DFT results

At the r²SCAN level, intermetallic Pd4Cu3Ga [I4/mmm, tetragonal] shows a D(E) averaged from about 0.2 eV below to about 0.2 eV above EF of 0.243 states/eV per atom.
At the AM05 level, HfPSe [Immm, orthorhombic] shows a D(E) averaged from about 0.2 eV below to about 0.2 eV above EF of 0.145 states/eV per atom.
At the PBEsol+DMFT level, V2CrN [P63/mmc] (on the lattice of Ti2CrN) shows a largest screened d-shell local moment in the paramagnetic phase of 4.238 μ_B and a largest unscreened (instantaneous) d-shell local moment of 4.357 μ_B.
At the AM05 level, intermetallic CuNi2In [I-4m2, tetragonal] shows a D(E) averaged from about 0.2 eV below to about 0.2 eV above EF of 0.610 states/eV per atom and a Fermi-surface average of vF of 4.690 10⁵ m/s.
According to HISS, Al2SiO5 [Cmcm] has a computed min. direct gap of 9.068 eV, a hole effective mass (harmonic mean over directions) of 1.843 m_e, a shear modulus (VRH average) of 135.1 GPa, a Hill-averaged Young's modulus of 344.0 GPa, a ν_VRH of 0.273 and a longitudinal acoustic velocity (polycrystalline average) of 10.79 km s⁻¹. When Al2SiO5 (Pnma) is measured, the band gap is 9.1 eV (single crystal, XPS valence edge plus core-level electron energy loss onset). When Al2SiO5 (andalusite, Pnnm) is measured, the longitudinal speed of sound is 9.573 km/s (single crystal, Reuss average from single-crystal constants, Brillouin scattering). When Al2SiO5 (sillimanite, Pnma) is measured, the shear modulus is 92.86 GPa (single crystal, 298 K, Hill average from single-crystal elastic constants, Brillouin scattering), the Young's modulus is 235.9 GPa and the Poisson's ratio is 0.2705 (single crystal, isotropic average).
According to QSGW, Be2Sn2P3As [C2, monoclinic] has a computed energy gap of 1.57 eV.
According to PET-OMAD-S (machine-learned potential), the strontium gallium selenide Sr2Ga2Se5 [Ima2, orthorhombic] has an average volume per atom of 26.5 Å^3/atom.
At the LDA (VWN) level, HfSe2 [P63/mmc] shows a D(E) averaged from about 0.2 eV below to about 0.2 eV above EF of 0.200 states/eV per atom.
According to PBEsol+D3+SOC, intermetallic AuZn2 [Immm, orthorhombic] has a computed energy gap of 0.00 eV.
According to MACE-MPA-0 (machine-learned potential), the potassium tantalum niobium oxide K4Ta3NbO12 [Im-3m, cubic] has a lowest q = 0 optical phonon frequency ν_opt (minus sign if imaginary) of -109.0 cm-1.
At the GGA-PBEsol level, Y4TiSb5 [I4/m] shows a heat of formation of -0.98 eV per atom.
According to MACE-MPA-0 (machine-learned potential), the cerium cobalt ruthenium silicide Ce2CoRuSi2 [P-4m2, tetragonal] has an average volume per atom of 19.1 Å^3/atom.
At the r²SCAN level, intermetallic Mg2InAl2 [P2/m, monoclinic] (remark: doubtful) shows a D(E) averaged from about 0.2 eV below to about 0.2 eV above EF of 0.351 states/eV per atom.
At the PET-OMat-S+D3(BJ) (machine-learned potential) level, Au3NbSe3Te [R3m, rhombohedral] shows an average volume per atom of 27.4 Å^3/atom.
According to GGA-PBEsol, the magnesium silver chloride MgAgCl3 [P2_1/m, monoclinic] has a ΔE relative to R-3 of 5.19 meV/atom.
According to MACE-MPA-0 (machine-learned potential), Al2In4SbPAs4 [Cm, monoclinic] has an average volume per atom of 27.8 Å^3/atom.